compound; space group; case; method; result; experimental value
intermetallic HfCu4Cd; No. 216; -; MACE-MPA-0 (machine-learned potential); bulk modulus B 125 GPa; -
calcium iron lead oxide (Ca2FePbO6); No. 87; same cell size and shape as Sr2FePbO6; vdW-DF-cx; total magnetic moment per atom 0.29 μ_B/atom; -
intermetallic Ta3Ru2; No. 166; same cell size and shape as Mo3Ru2; LDA (VWN); D(E) averaged from about 0.2 eV below to about 0.2 eV above E_F 1.205 states/eV per atom; -
Sn2GeSiN4; No. 121; -; r²SCAN; D(E) averaged from about 0.2 eV below to about 0.2 eV above E_F 0.311 states/eV per atom; -
fcc tin; -; -; GGA-PBEsol; calculated bandgap energy 0.00 eV; Sn (Fd-3m): band gap 0 eV (at an unstated temperature)
C14H8AuBi6O2; No. 2; at 3 GPa; r2SCAN+D3(BJ); calculated bandgap energy 0.00 eV; -
Ti2MnIr2PdIn2; No. 115; -; r²SCAN; mean atomic volume 15.5 Å³/atom; -
intermetallic YAg5; No. 12; -; HISS+SOC; mean atomic volume 19.6 Å³/atom; -